DFT results

## Zr₃C₂ (space group R-3c)
DFT-PBEsol results
volume: 15.1 Å³/atom

## LiOsO₃ (space group R-3c)
MACE-MPA-0 (machine-learned potential) results
volume: 10.0 Å³/atom

## Be4SiGe3As4P4 (space group Cm)
SevenNet-0 (machine-learned potential) results
volume: 18.7 Å³/atom

## Co₃Cu (space group Pm-3m)
MEAM (force field) results
volume: 11.4 Å³/atom

## rhombohedral WS₂
SevenNet-0+D3(BJ) (machine-learned potential) results
volume: 17.4 Å³/atom
expt.: volume 17.74 Å³/atom (diffraction)

## ordered Ge₀.₃₇₅Sn₀.₃₇₅Si₀.₂₅ (space group Cm)
PET-MAD-S 1.6 (machine-learned potential) results
volume: 28.0 Å³/atom

## dhcp K (space group P63/mmc)
PET-OMAD-S (machine-learned potential) results
volume: 71.0 Å³/atom
expt.: K (Im-3m): volume 71.77 Å³/atom (66 K, diffraction)

## MgCdCl4 (space group C2/m)
PBE+D3(BJ) results
volume: 23.5 Å³/atom

## CaTe₂ (space group Pa-3)
DFT-PBEsol results
volume: 34.7 Å³/atom

## ordered Sc₀.₂₅In₀.₅Ga₀.₂₅N (space group Cmmm)
PET-OMat-S (machine-learned potential) results
volume: 12.0 Å³/atom

## PbCd₄Se₅ (space group Imm2)
PET-MAD-S 1.6 (machine-learned potential) results
volume: 30.8 Å³/atom

## ordered In₀.₅Ga₀.₅As₀.₅P₀.₅ (space group I2₁2₁2₁)
DFT-PBEsol results
volume: 23.9 Å³/atom

## ordered AgI₀.₅Br₀.₅ (space group P4/mmm)
SevenNet-0 (machine-learned potential) results
volume: 27.2 Å³/atom

## KLuF4 (space group R-3m)
MACE-MPA-0 (machine-learned potential) results
volume: 15.8 Å³/atom

## Hf₅CP₄ (space group I4/m)
DFT (r2SCAN) results
volume: 16.8 Å³/atom

## ordered Y₂Mg₀.₅Zn₀.₅S₄ (space group F-43m)
PET-OMat-S+D3(BJ) (machine-learned potential) results
volume: 23.6 Å³/atom

## Cs₂NbSbO₆ (space group Fm-3m)
DFT (LDA) results
volume: 13.3 Å³/atom

## Ti₂GeO₆ (space group C2)
rigid-ion Morse (force field) results
remark: doubtful
volume: 18.5 Å³/atom

## ordered W₀.₈Mo₀.₂ (space group C2/m)
DFT-PBE results
volume: 16.1 Å³/atom

## Cd2ZnSe2Te (space group P1)
Stillinger-Weber (force field) results
volume: 27.9 Å³/atom

## NbMn (space group R-3m)
DFT-PBE results
volume: 14.9 Å³/atom

## thortveitite-type Zn₂V₂O₇
DFT-PBEsol results
volume: 12.0 Å³/atom
expt.: volume 12.71 Å³/atom (diffraction)

## w-BN (space group P63mc)
DFT (r2SCAN) results
volume: 5.9 Å³/atom
expt.: BN (F-43m): volume 5.91 Å³/atom (diffraction)

## Zn4TeS2Se (space group Pm)
Stillinger-Weber (force field) results
volume: 22.9 Å³/atom

## Pb₂TiSnO₆ (space group Fm-3m)
PBE+U results
volume: 13.3 Å³/atom

## TeSe11 (space group C2)
r2SCAN+rVV10 results
volume: 27.5 Å³/atom

## ordered Sn₀.₅Si₀.₅O₂ (space group P2₁)
DFT-PBE results
volume: 18.7 Å³/atom

## TiVSi4 (space group Amm2)
DFT-PBEsol results
volume: 13.3 Å³/atom

## CsBa₂AsBr₂ (space group Amm2)
PET-OMat-S (machine-learned potential) results
volume: 42.6 Å³/atom

## HgZn4Se4Te (space group Imm2)
SevenNet-l3i5 (machine-learned potential) results
volume: 26.1 Å³/atom

## ordered Mg₀.₅Zn₀.₅O (space group P-6m2)
DFT (r2SCAN) results
volume: 11.2 Å³/atom

## Ba₄In₂S₅Te₂ (space group P4/mbm)
PET-OMat-S (machine-learned potential) results
volume: 31.2 Å³/atom